Calculated properties

At the MACE-MPA-0 (machine-learned potential) level, a neutral calcium-on-aluminum antisite defect (next to 6 Al and 4 Ni) in orthorhombic CaNi₅Al₇ in Imm2, #44 (26-atom cell, from the pure elements) shows a formation energy of 3.0 eV.
At the PET-MAD-S 1.6+D3(BJ) (machine-learned potential) level, In2Ga2SSe3 in Pm shows a volume of 26 Å³/atom.
According to LDA, the tetragonal ScZr₂Ni₂ (100) surface in P4/mbm, #127 (10.9 Å film) has a density of states within about 0.2 eV of the Fermi level of 0.947 states/eV per atom.
According to r2SCAN+SOC, the neutral tellurium vacancy (site 1 of 2) in monoclinic Sc₄BiTe₂Se in P2/m, #10 (32-atom cell, from the pure elements) (remark: doubtful: it includes the strain energy of another functional's geometry) has a formation energy of 3.7 eV.
At the r2SCAN+SOC level, the neutral tantalum vacancy in tetragonal Ta₂WSi₂ in P4/mbm, #127 (30-atom cell, from the pure elements) shows a formation energy of 1.8 eV.
According to HSE06, monoclinic Cu₂SbPS₆ in Cm, #8 has a volume of 24 Å³/atom.
According to rMS-RPBEl, a neutral Mg vacancy (site 2 of 2) in Mg3La4 in Cmmm (28-atom cell) has a density of states within about 0.4 eV of the Fermi level of 1.415 states/eV per atom.
At the EAM (force field) level, Co2PdAu5Ni6 in C2 shows a transverse speed of sound in a polycrystal of 1.597 km/s and an elastic Debye temperature of 225.7 K.
At the LDA level, Al2S2Se in C2/m (remark: doubtful: it includes the strain energy of another functional's geometry) shows a formation energy of -1.0 eV/atom.
According to PET-OMat-S (machine-learned potential), monoclinic Hf₂Zr₅TiC₄N₄ in C2/m, #12 has a formation energy of -1.4 eV/atom.
At the r2SCAN level, the neutral scandium vacancy in tetragonal Sc₂MoO₆ in P4₂/mnm, #136 (36-atom cell, from the pure elements) shows a formation energy of 13.7 eV.
At the r2SCAN level, BeCd4S5 in I-4 shows an electron effective mass of 0.19 m_e.
According to r2SCAN, the tetragonal Tl₂ZnF₄ (100) surface in I4/mmm, #139 (6.2 Å film) has an electron affinity of 2.8 eV.
At the PBEsol level, a lead-on-gallium substitution in cubic In₆Ga₂PtO₈ in Fm-3m, #225 (1 in 4) shows a net spin moment of the cell of 0.993 μB and a largest spin moment on one atom of 0.044 μB.
According to PBEsol, tetragonal cadmium(II) fluoride in P4₂/mnm, #136 has a volume of 15 Å³/atom. In the lab, CdF2 (Fm-3m) shows a volume of 13.03 Å³/atom (diffraction).
At the r2SCAN+D3(BJ) level, a chlorine-on-bromine substitution in triclinic AuSe₆Br₂ in P-1, #2 (1 in 6) (remark: doubtful: the average over energy may be far from the value at the Fermi level itself, and can even change the other way) shows a density of states within about 0.4 eV of the Fermi level of 0.291 states/eV per atom.